Simulation summary

formula, symmetry, case, method, result, lab value
fcc gold, -, -, DFT (LDA), stiffness matrix element C44 37.83 GPa; ν (Hill average) 0.437; longitudinal wave velocity of the polycrystalline aggregate 3.412 km s⁻¹; polycrystalline transverse sound velocity 1.139 km s⁻¹; Debye temperature ΘD from the average sound velocity 151.1 K, "C44 = 41.95 GPa (fcc, single crystal, 300 K), Poisson's ratio = 0.42 (hard drawn), longitudinal speed of sound = 3.24 km/s (polycrystal, 295 K), transverse speed of sound = 1200 m/s (293 K, hard-drawn), Debye temperature = 165 K (fcc)"
wurtzite cadmium sulfide, P6_3mc, -, DFT (LDA), stiffness matrix element C44 15.61 GPa; ν (Hill average) 0.376; longitudinal wave velocity of the polycrystalline aggregate 4.268 km s⁻¹; polycrystalline transverse sound velocity 1.900 km s⁻¹; Debye temperature ΘD from the average sound velocity 221.3 K, "C44 = 14.58 GPa (wurtzite, single crystal, 300 K, adiabatic), Poisson's ratio = 0.38, longitudinal speed of sound = 4.5 km/s (300 K), transverse speed of sound = 1.79 km/s, Debye temperature = 219 K"
ScGaN2, P4/mmm, on the lattice of ScAlN2, DFT-PBE, stiffness matrix element C44 159.9 GPa, -
ZrSiC2, P3m1, -, SevenNet-0 (machine-learned potential), stiffness matrix element C44 39.58 GPa; ν (Hill average) 0.362; longitudinal wave velocity of the polycrystalline aggregate 7.891 km s⁻¹; polycrystalline transverse sound velocity 3.673 km s⁻¹; Debye temperature ΘD from the average sound velocity 519.3 K, -
SnSi3C2Ge2, P3m1, -, PET-OMat-S (machine-learned potential), stiffness matrix element C44 54.30 GPa; ν (Hill average) 0.245; empirically estimated Vickers hardness 8.745 GPa; longitudinal wave velocity of the polycrystalline aggregate 6.208 km s⁻¹; polycrystalline transverse sound velocity 3.605 km s⁻¹; Debye temperature ΘD from the average sound velocity 460.1 K, -
InScSe3, R-3c, -, SevenNet-l3i5 (machine-learned potential), stiffness matrix element C44 16.44 GPa, -
CoCd5O6, P3m1, -, CHGNet 0.3.0 (machine-learned potential), stiffness matrix element C44 22.41 GPa; ν (Hill average) 0.386; longitudinal wave velocity of the polycrystalline aggregate 4.423 km s⁻¹; polycrystalline transverse sound velocity 1.905 km s⁻¹; Debye temperature ΘD from the average sound velocity 253.0 K, -
Ga3Al3As5Sb, P3m1, -, GFN1-xTB (tight binding), stiffness matrix element C44 22.51 GPa; ν (Hill average) 0.330; empirically estimated Vickers hardness 3.519 GPa; longitudinal wave velocity of the polycrystalline aggregate 4.465 km s⁻¹; polycrystalline transverse sound velocity 2.250 km s⁻¹; Debye temperature ΘD from the average sound velocity 261.7 K, -